DFT (PBEsol) predicts that trigonal Ge2 Sb1 Sc1 Te5 (P3m1) has a theoretical E$_g$^dir of 0.425 eV.
r2SCANh predicts that monoclinic ordered Ga$_{0.5}$Al$_{0.5}$N (Cm) has a theoretical E$_g$^dir of 3.957 eV.
DFT (PBE) gives tetragonal Cl5 Cs3 Zn1 (I4/mcm) a theoretical E$_g$^dir of 4.192 eV.
PBE0@PBE predicts that trigonal Al4 S1 Se2 Te1 (P3m1) (same cell size and shape as Ga$_4$TeSe$_2$S) has a theoretical E$_g$^dir of 2.742 eV.
In the lab, Cd0.5Zn0.5Se (alloy, F-43m) shows a band gap of 2.1 eV (experimental value quoted from Adachi's 2009 compilation). optB88-vdW predicts that trigonal ordered Cd$_{0.5}$Zn$_{0.5}$Se (P3m1) has a theoretical E$_g$^dir of 0.654 eV.
GW (G0W0 from PBE) predicts that tetragonal Ca1 Ge1 Li2 O4 (I$\bar{4}$2m) (biaxially strained by -1.5% in the (001) plane, cell otherwise fixed) has a theoretical E$_g$^dir of 6.923 eV.
DFT (PBE) gives a nanosheet of ordered ZrS$_{1.25}$Se$_{0.75}$ (isotropic in-plane strain of +0.8%) a theoretical E$_g$^dir of 0.823 eV.
optB88-vdW predicts that NaLiNb2O6 (R3) (+1.5% biaxial strain in the (11-20) plane, other dimensions held) has a theoretical E$_g$^dir of 3.158 eV.
hybrid DFT (HSE06) predicts that monoclinic ordered Si$_{0.5}$Ge$_{0.5}$ (Cm) ((010)-plane biaxial strain: -0.8%) has a theoretical E$_g$^dir of 1.582 eV.
hybrid DFT (HSE06) predicts that TiSiO4 (P2) (-1% biaxial strain in the (001) plane) has a theoretical E$_g$^dir of 5.819 eV.
optB88-vdW predicts that monoclinic In3 N7 Sc4 (C2/m) has a theoretical E$_g$^dir of 1.726 eV.
HSE06@PBE gives a nanosheet of Sb2 Se2 Te1 (isotropic in-plane strain of +3%) a theoretical E$_g$^dir of 1.398 eV.